According to HSE06, the (010) surface plane of AuGaSe2 (gold gallium selenide) (Pna21) (slab thickness = 8.5 Å) has an electron affinity of 3.6 eV. At the r²SCAN+rVV10 level, substitutional Sn on the Al site in Nb2WAlC2 (niobium tungsten aluminum carbide) (P63mc) (1 in every 8 substituted) shows a substitution energy of 0.9 eV. At the r²SCAN+D3(BJ)-ATM level, a neutral Ba vacancy in BaAu2O2 (I41/amd) (30-atom cell) shows a calculated widest gap near the Fermi level of 2.085 eV and a calculated gap between filled and empty levels of 0.000 eV. At the rev-vdW-DF2 level, the (100) surface plane of TaRhCoZn intermetallic (I-4m2) (slab thickness = 8.0 Å) shows a work function of 4.8 eV. According to PBEsol, a neutral H interstitial defect in VRuCoSi3 (vanadium ruthenium cobalt silicide) (R3m) (24-atom simulation cell) has a density of states within about 0.4 eV of the Fermi level of 0.552 states/eV per atom. At the r²SCAN+rVV10 level, B substituting for Ga (next to 4 As) in Ga2Al4As5Sb (R3) (1 in 8) shows a calculated widest gap near the Fermi level of 1.066 eV and a calculated gap between filled and empty levels of 1.066 eV. According to HSE06, the (001) surface of SrMgGe (Pnma) (4.2 Å film) has a calculated band gap of 0.6 eV. At the LDA level, MnCo4Ge6 (manganese cobalt germanide) (I-42m) shows a density of states within about 0.4 eV of the Fermi level of 0.436 states/eV per atom, a spin polarisation near the Fermi level of -17.91 % and a largest spin moment on one atom of 4.059 μB. According to PBEsol, the (11-20) surface plane of CaPtP (calcium platinum phosphide) (P63/mmc) (slab thickness = 4.0 Å) has a surface energy of 1.2 J/m². According to HSE06, substitutional Hg on the Al site (site 4 of 6) in Al6P3AsSb2 (P3m1) (1 in every 18 substituted) (remark: doubtful) has a net spin moment of the cell of 0.000 μB and a largest spin moment on one atom of 0.000 μB. According to PBEsol, F substituting for O (next to 1 Cu and 1 Mo) in CuMoO4-III (P-1) (1 in 16) (remark: not the ground state) has a density of states within about 0.4 eV of the Fermi level of 0.289 states/eV per atom, a spin polarisation near the Fermi level of -53.74 %, a net spin moment of the cell of 2.991 μB and a largest spin moment on one atom of 0.528 μB. According to HSE06, Ag2GeSiS4(010) (Pmn21) (slab thickness = 12.8 Å) has an ionization potential of 6.2 eV. According to LDA, the (100) surface plane of Ta4Mo3 intermetallic (C2/m) (slab thickness = 15.2 Å) (remark: doubtful: it includes the strain energy of another functional's geometry) has a surface energy of 3.3 J/m². At the HSE12 level, silver monochloride (R3m) shows a calculated smallest direct gap of 3.081 eV. Experimentally, AgCl (Fm-3m) has a smallest direct gap of 5.1 eV (roughly, at an unstated temperature, from the absorption edge). At the HSE06 level, Se substituting for Cl (3-fold site) in K4W2OCl10 (Fmmm) (1 in 20) (remark: doubtful: the cells may differ in a second way, such as a distortion that only some of them made, so their differences needn't come from the stated change) shows a density of states within about 0.4 eV of the Fermi level of 0.237 states/eV per atom. According to r2SCAN, the (100) surface plane of VCo2NiSi5 (vanadium cobalt nickel silicide) (Imm2) (slab thickness = 3.7 Å) has a surface energy of 1.9 J/m². According to PET-OMAD-S (machine-learned potential), Ba2Sb3AsP2 (P1) has a bulk modulus of 35 GPa. According to PBEsol, lanthanum diantimonide (P21/c) has a formation energy of -0.9 eV per atom. Experiment gives LaSb2 (Cmce) a formation enthalpy of -276 kJ/mol (300 K, direct-reaction isoperibol calorimetry). At the r2SCAN level, a neutral Sc vacancy in ScRhCu2 (P4/mmm) (32-atom cell) shows a mean outward shift of the defect site's first shell of neighbours of -0.079 Å and a largest shift of a host atom of 0.082 Å. At the SOGGA level, MgGaNO(100) (Pca21) (slab thickness = 5.6 Å) shows a calculated band gap of 1.7 eV. At the optPBE-vdW level, substitutional Co on the Ni site (next to 8 Ni and 4 Ti) in Ti3Ni13 intermetallic (P-6m2) (1 in every 39 substituted) shows a density of states within about 0.4 eV of the Fermi level of 1.095 states/eV per atom, a spin polarisation near the Fermi level of -18.67 %, a net spin moment of the cell of 5.942 μB and a largest spin moment on one atom of 0.563 μB. At the LDA level, the (100) surface plane of RhNiP (rhodium nickel phosphide) (P4/nmm) (slab thickness = 6.9 Å) shows a work function of 5.2 eV. At the PBEsol level, TiCo5 intermetallic (Cmmm) shows a net magnetic moment of 0.9 μB per atom. According to BEEF-vdW, ordered SrGa1.5Al2.5 (C222) has a density of states within about 0.4 eV of the Fermi level of 0.271 states/eV per atom.